First-principles data

* cubic strontium zirconate: r²SCAN volume 14.3 Å³ per atom [lab value: SrZrO3 (Pnma): volume = 13.79 Å³/atom (diffraction)]
* PbHgS2 (R-3m), at 2 GPa: LDA volume 21.6 Å³ per atom
* Cu2MnSnO4 (I-42m): r²SCAN (remark: doubtful) density of states within about 0.2 eV of the Fermi level 0.335 states/eV per atom, spin polarisation near the Fermi level 67.90 %
* Cd<sub>2</sub>HgS<sub>2</sub>Se (P3m1), +0.8% biaxial strain in the (0001) plane: Stillinger-Weber (force field) energy relative to the unstrained cell 1.288 meV/atom, mean in-plane stress, positive in tension 0.971 GPa
* C<sub>5</sub>Ge (P3m1), +2.4% biaxial strain in the (0001) plane: GGA-PBEsol hole mass (harmonic mean over directions) 0.440 m_e, energy relative to the unstrained cell 18.26 meV/atom, mean in-plane stress, positive in tension 15.43 GPa
* wurtzite magnesium oxide (P6<sub>3</sub>mc), on the lattice of ZnO: GGA-PBEsol (remark: without LO-TO splitting) top optical phonon 532 cm⁻¹ [lab value: unstrained MgO (rocksalt, Fm-3m): highest zone-centre phonon = 401 cm⁻¹ (powder, IR absorption)]
* CuCl (I41/amd): GGA-PBEsol computed band gap 1.38 eV [lab value: CuCl (F-43m): band gap = 3.4 eV (direct)]
* BiNb<sub>2</sub>PS<sub>4</sub> (P-3m1): GGA-PBE volume 20.4 Å³ per atom